* CuSn7O8 in #107: PBE+D3(BJ) V/N 17.0 Å³ per atom
* gold, pressure: 16 GPa: PW91 V/N 16.6 Å³ per atom [experiment: Au (Fm-3m) at ambient pressure: volume = 16.88 Å³/atom (293 K, diffraction)]
* ScHg2SbO6 in #225, with the lattice vectors of ScCd2SbO6: DFT (PBEsol) (remark: doubtful) N(E) within ~0.2 eV of EF 0.193 states/eV per atom
* ordered CdS0.5Se0.5 in #115: vdW-DF-cx (remark: without LO-TO splitting) highest optical phonon frequency at Γ 255 cm⁻¹
* ScLuO3 in P3m1: DFT (PBEsol) calculated band gap 3.67 eV
* Ti4Pt3CoSi8 in Pm: BLYP (remark: doubtful: it includes the strain energy of another functional's geometry) ΔEf -0.30 eV/atom
* MgGeO2 in #99, with the lattice vectors of MgSnO2: PBE0@PBE calculated band gap 3.14 eV
* Rh2O3(II)-type gallium oxide, ε_biax = -1.2% in the (001) plane: DFT (PBEsol) electron effective mass m* 0.22 m_0 [experiment: unstrained Ga2O3 (β, C2/m): electron mass = 0.28 m_e (single crystal, approximate)]
* SrAlGa in #187: DFT (PBEsol) lowest optical phonon frequency at Γ (imaginary shown as negative) 92.37 cm⁻¹
* SnHg2SeTe2 in #164: DFT (PBEsol) V/N 26.6 Å³ per atom
* ordered CdSe0.5Te0.5 in #156, ε_biax = -1.5% in the (0001) plane: PET-OMat-S (machine-learned potential) lowest optical phonon frequency at Γ (imaginary shown as negative) 29.12 cm⁻¹
* SbI3Cl8 in P-1, +1% uniaxial strain along [100]: PBE+D3 calculated lowest direct band-gap energy E_dir 1.024 eV